Computed values

Q: What does r2SCAN+rVV10 give for MnAl<sub>2</sub>Te<sub>4</sub> in I-42m?
A: The largest atomic moment is 4.35 μB, the magnetisation is 0.00 T and the lead of parallel spins over the best other order is -8 meV per magnetic atom.

Q: What does r2SCAN give for RbLiBeF<sub>4</sub> in P3?
A: The density is 3.15 g/cm³, the energy above competing phases is 57 meV/atom and the cohesive energy is 4.65 eV/atom.

Task: estimate the r2SCAN0 result for potassium hexafluorophosphate in I4/m.
Answer: magnetic moment 0.0 μB/atom

Task: estimate the r2SCAN+rVV10 result for lutetium oxybromide in R-3m.
Answer: magnetic moment 0.0 μB/atom

Task: estimate the r2SCAN result for MgMoO<sub>4</sub>·H<sub>2</sub>O in P-1.
Answer: magnetic moment 0.0 μB/atom

Task: estimate the r2SCAN result for Cs2HgZnF6 in R-3m.
Answer: magnetic moment 0.0 μB/atom

Q: What does r2SCAN give for MnGaGe in P4/nmm?
A: The magnetic moment is 0.0 μB/atom.
When MnGaGe (P4/nmm) is measured, the net moment is 0.553 μB/atom (at 4.2 K, from the saturation magnetisation).

Task: estimate the r2SCAN+rVV10 result for RbPbSb in P63mc.
Answer: formation energy -0.4 eV/atom

Q: What does HSEsol give for Cs<sub>3</sub>P<sub>7</sub> in R3?
A: The formation energy is -0.4 eV/atom.

Task: estimate the a learned potential, on a structure that the potential relaxed and DFT didn't result for NiN<sub>2</sub>H<sub>6</sub>Br<sub>2</sub> in Imm2.
Answer: volume by a learned potential, on a structure that it relaxed and DFT didn't 13.53 Å³ per atom, formation energy by a learned potential, on a structure that it relaxed and DFT didn't -0.482 eV per atom and energy above rivals by a learned potential, on a structure that it relaxed and DFT didn't 47 meV per atom

Q: What does r2SCAN give for FeRhF<sub>8</sub> in C2/m?
A: The formation energy is -1.9 eV/atom.

Q: What does PBE give for KMgFeH<sub>7</sub> in Cmme?
A: The magnetic moment is 0.0 μB/atom.

Task: estimate the PBE result for NbVF<sub>6</sub> in Fm-3m.
Answer: magnetic moment 0.0 μB/atom

Task: estimate the PBE result for CsYSn₂S₆ in Cmcm.
Answer: magnetic moment 0.0 μB/atom

Task: estimate the r2SCAN+U result for SrBi<sub>2</sub>O<sub>6</sub> in P-31m.
Answer: magnetic moment 0.0 μB/atom

Q: What does PBE give for δ-TaNi<sub>3</sub>?
A: The magnetic moment is 0.0 μB/atom.